Calculated properties

[rVV10] V₃Te₂ (#139): volume = 20.0 Å³ per atom
[LDA] VSi2 (Cmcm): volume = 12.6 Å³ per atom [measured: VSi2 (P6422): volume 12.82 Å³/atom (diffraction)]
[r²SCAN] Pb5Se4Te (C2/m), +1.5% uniaxial strain along [001]: volume = 30.6 Å³ per atom
[PET-MAD-S 1.6+D3(BJ) (machine-learned potential)] CaThBr₆ (#12): volume = 35.6 Å³ per atom
[CHGNet 0.3.0 (machine-learned potential)] FeTiF₆ (#2) (remark: not the ground state): volume = 14.9 Å³ per atom
[PBEsol] silica (#122), +2% uniaxial strain parallel to [110]: volume = 15.5 Å³ per atom [measured: unstrained SiO2 (P3121): volume 12.58 Å³/atom (diffraction)]
[MACE-MPA-0 (machine-learned potential)] Ag₂HgGeTeS₃ (#8): volume = 26.0 Å³ per atom
[r2SCAN-L] CsH₂As (#38): volume = 23.4 Å³ per atom
[SG4] Sr₂ThAg₂S₅ (#12): volume = 23.2 Å³ per atom
[HSEsol] NiSnF₆ (#148), P = 10 GPa: volume = 10.8 Å³ per atom [measured: NiSnF6 (R-3) at ambient pressure: volume 13.18 Å³/atom (diffraction)]
[PBEsol] AgAl₂O₃I (#8): volume = 15.6 Å³ per atom
[r²SCAN] RbAu3Si (R3m): volume = 23.4 Å³ per atom
[SOGGA11] W₃MoN₄ (#187): volume = 10.1 Å³ per atom
[GFN1-xTB (tight binding)] Sn₂Si₇C (#160), +1.5% equibiaxial strain in (0001): volume = 21.7 Å³ per atom
[mBEEF] CaPtPb2O6 (Cmmm), at 5 GPa: volume = 13.8 Å³ per atom
[r²SCAN] CdInGaSe₂Te₂ (#5): volume = 31.5 Å³ per atom
[r²SCAN] Hf₅Cd (#123): volume = 22.0 Å³ per atom
[LDA] W₃MoS₃Se₅ (#156), P = 3 GPa: volume = 17.7 Å³ per atom
[LC-ωPBE] L21 TaFe₂Al, P = 16 GPa: volume = 11.6 Å³ per atom
[BLYP+SOC] CuIn₂PSe₂ (#119): volume = 27.5 Å³ per atom
[PBEsol] CaPdAg₄ (#216), +1% equibiaxial strain in (111): volume = 18.8 Å³ per atom
[MS-B86bl] ZrFeRhGa (#216): volume = 14.6 Å³ per atom
[HSE06] LiAg2Si (Fm-3m): volume = 15.3 Å³ per atom
[optB88-vdW] YMn₂O₆ (#162): volume = 11.3 Å³ per atom